Computed values

[DFT (r2SCAN)] hexagonal SrCuAs (space group P6_3/mmc): unit cell dimension a = 4.251 Å, c = 8.577 Å, density = 5.594 g/cc, average nearest-neighbor distance = 2.723 Å; vs experiment: a = 4.273 Å (X-ray diffraction)
[DFT (r2SCAN)] tetragonal Pt5CuP (space group P4/mmm), ε_biax = -0.75% in the (001) plane: unit cell dimension a = 3.843 Å, c = 6.998 Å, density = 17.19 g/cc, average nearest-neighbor distance = 2.507 Å, minimum first-shell coordination distance d_min of Cu = 2.717 Å, maximum distance from Cu to its first-shell neighbors = 2.791 Å
[DFT (r2SCAN)] monoclinic TaTiSi4 (space group P2/c), ε_biax = +0.75% in the (100) plane: unit cell dimension a = 4.785 Å, b lattice parameter = 8.354 Å, c = 4.954 Å, density = 6.577 g/cc, average nearest-neighbor distance = 2.541 Å, minimum first-shell coordination distance d_min of Ta = 2.588 Å
[DFT (r2SCAN)] monoclinic ZrNbCu2Sn4 (space group Cm), under 16 GPa: unit cell dimension a = 16.80 Å, b lattice parameter = 5.599 Å, c = 8.821 Å, density = 9.438 g/cc, average nearest-neighbor distance = 2.679 Å, minimum first-shell coordination distance d_min of Zr = 2.868 Å
[DFT (r2SCAN)] cubic Cs3ReH6 (space group Fm-3m): unit cell dimension a = 9.287 Å, density = 4.900 g/cc, average nearest-neighbor distance = 2.198 Å
[DFT (r2SCAN)] tetragonal La2InO2 (space group I4/mmm), ε_biax = +1.6% in the (001) plane: unit cell dimension a = 4.108 Å, c = 14.41 Å, density = 5.802 g/cc, average nearest-neighbor distance = 2.655 Å, minimum first-shell coordination distance d_min of In = 3.772 Å, maximum distance from In to its first-shell neighbors = 4.146 Å
[DFT (PBEsol)] tetragonal BaMn2Ge2 (space group I4/mmm), ε_biax = -2% in the (001) plane: unit cell dimension a = 3.948 Å, c = 12.80 Å, density = 6.532 g/cc, average nearest-neighbor distance = 2.581 Å, minimum first-shell coordination distance d_min of Ge = 2.388 Å, maximum distance from Ge to its first-shell neighbors = 2.388 Å; vs experiment: unstrained BaMn2Ge2 (I4/mmm): a = 4.47, c = 10.99 Å
[DFT (r2SCAN)] rhombohedral CdZn3O4 (space group R-3m), ε_biax = +1% in the (0001) plane: unit cell dimension a = 3.125 Å, c = 30.39 Å, density = 7.221 g/cc, average nearest-neighbor distance = 2.181 Å, minimum first-shell coordination distance d_min of Cd = 2.335 Å, maximum distance from Cd to its first-shell neighbors = 2.335 Å
[DFT (r2SCAN)] monoclinic Pd3Pt3Ge8 (space group P2/m): unit cell dimension a = 6.910 Å, b lattice parameter = 3.947 Å, c = 9.293 Å, density = 10.05 g/cc, average nearest-neighbor distance = 2.546 Å, conventional unit cell angle β = 104.4 degrees
[DFT (r2SCAN)] tetragonal Co2IrNi3Ga2 (space group P-4m2), ε_biax = +1.5% in the (001) plane: unit cell dimension a = 3.738 Å, c = 6.819 Å, density = 10.90 g/cc, average nearest-neighbor distance = 2.508 Å, minimum first-shell coordination distance d_min of Co = 2.505 Å, maximum distance from Co to its first-shell neighbors = 2.643 Å
[DFT (PBEsol)] monoclinic Ag2HgSnSe3Te (space group Cm): unit cell dimension a = 8.716 Å, b lattice parameter = 8.580 Å, c = 7.483 Å, density = 6.514 g/cc, average nearest-neighbor distance = 2.617 Å, conventional unit cell angle β = 125.0 degrees
[hybrid DFT (HSE06)] wolframite-type InNbO4: unit cell dimension a = 4.843 Å, b lattice parameter = 5.791 Å, c = 5.140 Å, density = 6.261 g/cc, average nearest-neighbor distance = 1.946 Å; vs experiment: a = 4.836, b = 5.771, c = 5.144 Å (powder X-ray diffraction, on the paper's own axes)
[r2SCAN+rVV10] rhombohedral Ta4MoSSe9 (space group R3m), ε_biax = +2.4% in the (0001) plane: unit cell dimension a = 3.495 Å, c = 95.41 Å, density = 7.714 g/cc, average nearest-neighbor distance = 2.584 Å, minimum first-shell coordination distance d_min of S = 2.496 Å, maximum distance from S to its first-shell neighbors = 2.496 Å
[DFT (r2SCAN)] rhombohedral Ga7P2Bi2Sb3 (space group R3m), under 8 GPa: unit cell dimension a = 4.086 Å, c = 70.48 Å, density = 6.516 g/cc, average nearest-neighbor distance = 2.457 Å, minimum first-shell coordination distance d_min of Sb = 2.527 Å, maximum distance from Sb to its first-shell neighbors = 2.575 Å
[DFT (r2SCAN)] C15 NbCr2: unit cell dimension a = 6.897 Å, density = 7.972 g/cc, average nearest-neighbor distance = 2.579 Å, minimum first-shell coordination distance d_min of Cr = 2.439 Å, maximum distance from Cr to its first-shell neighbors = 2.439 Å; vs experiment: a = 6.986 Å (MgCu2 type), density = 7.76 g/cm³
[DFT (PBEsol)] Zr2Ta2FeCo (space group P4212): unit cell dimension a = 6.104 Å, c = 5.234 Å, density = 11.22 g/cc, average nearest-neighbor distance = 2.577 Å